Simulation summary

formula & space group & method & remark & result & measured \\
\hline
Ca6Ni7 & R-3m & r²SCAN & the magnetic order is undecided & maximum local magnetic moment 0.30 Bohr magnetons; magnetic polarization J 0.02 T; unsigned degree of spin polarisation at E_F 15 %; FM stabilisation energy against the most favourable competing order 0.0 meV per magnetic atom & - \\
CoPt3O4 & C2/c & r2SCAN+U & - & maximum local magnetic moment 2.54 Bohr magnetons; magnetic polarization J 0.00 T; unsigned degree of spin polarisation at E_F 0.0 %; FM stabilisation energy against the most favourable competing order -20 meV per magnetic atom & - \\
LiFe(PO4)F & P-1 & r2SCAN+U & - & maximum local magnetic moment 4.06 Bohr magnetons; magnetic polarization J 0.00 T; FM stabilisation energy against the most favourable competing order -38 meV per magnetic atom & - \\
CsVOF3 & Pbam & r2SCAN+U & the magnetic order is undecided & maximum local magnetic moment 0.73 Bohr magnetons; magnetic polarization J 0.11 T & - \\
Mn2CrOsO6 & R3 & r2SCAN+U & - & maximum local magnetic moment 4.10 Bohr magnetons; magnetic polarization J 1.10 T; FM stabilisation energy against the most favourable competing order 6.9 meV per magnetic atom & - \\
MnCoP & F-43m & PBE & - & maximum local magnetic moment 1.91 Bohr magnetons; magnetic polarization J 0.00 T; unsigned degree of spin polarisation at E_F 0.0 %; FM stabilisation energy against the most favourable competing order -18.9 meV per magnetic atom & MnCoP (Pnma): saturation moment per atom = 1.01 μB (powder, magnetization) \\
V3Mo2F12 & P-31m & r2SCAN+U & the magnetic order is undecided & maximum local magnetic moment 2.27 Bohr magnetons; magnetic polarization J 0.14 T; FM stabilisation energy against the most favourable competing order -58 meV per magnetic atom & - \\
CsFeTiO4 & F-43m & r²SCAN & - & maximum local magnetic moment 3.63 Bohr magnetons; magnetic polarization J 0.00 T; FM stabilisation energy against the most favourable competing order -17 meV per magnetic atom & - \\
Fe2Co2RhIr3 & P4mm & r²SCAN & the magnetic order is undecided & maximum local magnetic moment 3.08 Bohr magnetons; magnetic polarization J 1.21 T; unsigned degree of spin polarisation at E_F 19 %; FM stabilisation energy against the most favourable competing order 3 meV per magnetic atom & - \\
Na3MgNi4O8 & P2/m & r²SCAN & the magnetic order is undecided & maximum local magnetic moment 1.62 Bohr magnetons; magnetic polarization J 0.00 T; FM stabilisation energy against the most favourable competing order -1 meV per magnetic atom & - \\
Rb2Mn5Te6 & Cm & PBE & - & maximum local magnetic moment 3.96 Bohr magnetons; magnetic polarization J 0.00 T; FM stabilisation energy against the most favourable competing order -380 meV per magnetic atom & - \\
EuReB4 & Cmmm & r²SCAN & - & maximum local magnetic moment 6.44 Bohr magnetons; magnetic polarization J 1.22 T; unsigned degree of spin polarisation at E_F 70 %; FM stabilisation energy against the most favourable competing order 18 meV per magnetic atom & - \\